Computed values

compound  symmetry  case  functional  remark  result  observed
Al2PAs  R3m  -1% biaxial strain parallel to (0001)  rSCAN  -  calculated smallest direct gap 2.568 eV  -
InSc3O6  Cm  -  GGA-PBE  -  hole mass (harmonic mean over directions) 3.196 m_e  -
magnesium monosulfide  P6_3mc  -2% biaxial strain parallel to (0001)  B3LYP  -  calculated smallest direct gap 5.072 eV  -
WMoC  I-4m2  -  PET-OMat-S (machine-learned potential)  -  volume 12.6 Å³/atom  -
ZrTiGe2Si2  C2  +3% biaxial strain parallel to (001)  GGA-PBEsol  -  volume 16.6 Å³/atom  -
L12 scandium trialuminide  -  +0.75% biaxial strain parallel to (001)  GGA-PBE  without LO-TO splitting  highest zone-center phonon frequency 326 cm-1  -
Ga2Al2NAs3  R3m  -  HSE  -  calculated band gap 0.00 eV  -
cubic arsenious oxide  -  -  SevenNet-l3i5+D3(BJ) (machine-learned potential)  -  bulk modulus 11 GPa  bulk modulus 10.78 GPa (high-pressure XRD)
LuYOsCu  F-43m  -  GGA-PBEsol  -  volume 18.7 Å³/atom  -
Cd2HgTe3  I-4m2  -  GGA-PBE  -  density 6.186 g/cm³; mean distance to the nearest neighbour 2.860 Å; lattice constant a 4.687 Å; lattice constant c 19.75 Å; mean distance from the Hg site to its 4 nearest neighbours 2.876 Å  -
WZ indium monoarsenide  -  -  GGA-PBEsol  -  volume 28.2 Å³/atom  InAs (F-43m): volume 27.79 Å³/atom (diffraction)
BaTi2HfO6  R32  at a pressure of 6 GPa  GGA-PBEsol  -  volume 11.5 Å³/atom  -
bismuth orthoniobate  Cmmm  -  GGA-PBE  -  calculated band gap 1.47 eV  BiNbO4 (Pnna): band gap 3.08 eV (powder, diffuse reflectance)
ZnSnO3  R32  -  PBE+D3(BJ)  -  bulk modulus 151 GPa  -
SiIn  Fm-3m  -  CHGNet 0.3.0 (machine-learned potential)  without LO-TO splitting  highest zone-center phonon frequency 126 cm-1  -
Na2Pb2Cl3I3  P-4m2  at a pressure of 0.5 GPa  PET-OMat-S+D3(BJ) (machine-learned potential)  -  volume 39.9 Å³/atom  -